DFT results

| Crystal | Space group | Case | Functional | Remark | Result | experimental value |
|---|---|---|---|---|---|---|
| Sn₃Rh₇ | #12 | -3% uniaxial strain along [010] | r2SCAN | - | lattice parameter along the a axis 14.44 Å; lattice parameter b 3.925 Å; lattice parameter c 5.634 Å; density 11.61 g/cm^3; average nearest-neighbour interatomic distance 2.702 Å; smallest first-neighbour distance of tin 2.657 Å | - |
| chalcopyrite silver aluminum diselenide | #122 | +0.5% biaxial strain in the (001) plane | HSE06 | - | average volume per atom 24.8 A^3/atom | unstrained AgAlSe2 (I-42d): volume = 23.83 Å³/atom (diffraction) |
| Zn₂Hg₄CdBeTe₈ | #8 | at 2 GPa | HSE06 | - | theoretical minimum direct band gap 0.889 eV | - |
| TiIn₂F₆ | #164 | +2.4% uniaxial strain along [1-100] | PBEsol | - | average volume per atom 15.9 A^3/atom | - |
| HfMo4N4 | I4/m | - | r2SCAN | - | DOS within ~0.2 eV of EF 0.424 states/eV per atom | - |
| SnCu₄SiS₆ | #8 | - | PET-OMat-S (machine-learned potential) | - | enthalpy of formation -0.39 eV/atom | - |
| Ni₂CoFe | #47 | - | PBEsol | - | total magnetic moment per atom 1.38 μ_B/atom | - |
| ThCr2Si2-type Rh₂BaAs₂ | #139 | -1% uniaxial strain along [001] | r2SCAN | - | average volume per atom 21.3 A^3/atom | - |
| CdZnMg₂O₄ | #1 | P1 order | PBEsol | - | optical absorption threshold at 10 per micron 3.299 eV; reflectance at 589 nm 14.71 %; index of refraction at 589 nm 2.244; k at 589 nm 0.009; index of refraction at 193 nm 2.017; k at 193 nm 0.813 | - |
| CoCrCl6 | R-3 | - | PBEsol+SOC | - | total magnetic moment per atom 0.12 μ_B/atom | - |
| Mn₂Mg₂S₃Se | #8 | +1% uniaxial strain along [001] | HSE06 | - | lattice parameter along the a axis 6.930 Å; lattice parameter b 4.044 Å; lattice parameter c 13.58 Å; density 2.961 g/cm^3; average nearest-neighbour interatomic distance 2.458 Å; smallest first-neighbour distance of manganese 2.444 Å | - |
| ZrRbBr₃ | #194 | - | SevenNet-0 (machine-learned potential) | without LO-TO splitting | highest Γ-point phonon frequency 186 cm^-1 | - |
| MoMgN₂ | #166 | - | PBEsol | - | compression modulus 244 GPa | - |
| RuYPO | #129 | +0.5% biaxial strain in the (001) plane | r2SCAN | - | average volume per atom 15.7 A^3/atom | - |
| Al₂InAg₃Se₆ | #82 | - | SG4 | doubtful: it includes the strain energy of another functional's geometry | enthalpy of formation -0.45 eV/atom | - |
| GaNiV₄C₂ | #187 | - | WC | - | DOS within ~0.2 eV of EF 0.634 states/eV per atom | - |
| InTlSe | #12 | +1.5% biaxial strain in the (001) plane, other dimensions held | r2SCAN | - | average nearest-neighbour interatomic distance 2.903 Å; smallest first-neighbour distance of thallium 3.060 Å; distance from Tl to its farthest first-shell neighbor 3.543 Å | - |
| SnHf₃Se₈ | #166 | - | rev-vdW-DF2 | - | average volume per atom 25.9 A^3/atom | - |
| RuGe₃O₈ | #71 | on the lattice of RuIr3O8 | PBEsol | - | total magnetic moment per atom 0.16 μ_B/atom | - |
| CoI3 | C2/m | +1.6% uniaxial strain along [010], other dimensions held | rev-vdW-DF2 | doubtful | mh* (harmonic average over directions) 1.513 m0 | - |
| Al2SSe2 | I41md | at 2 GPa | PBEsol | - | average volume per atom 25.1 A^3/atom | - |
| InPd | #63 | - | r2SCAN | - | compression modulus 103 GPa | - |
| HfInAlMgO₆ | #146 | - | MACE-MPA-0 (machine-learned potential) | without LO-TO splitting | highest Γ-point phonon frequency 672 cm^-1 | - |
| V₂ZrS | #63 | - | HSE06 | - | lowest zone-centre optic mode frequency (negative when imaginary) 145.0 cm^-1 | - |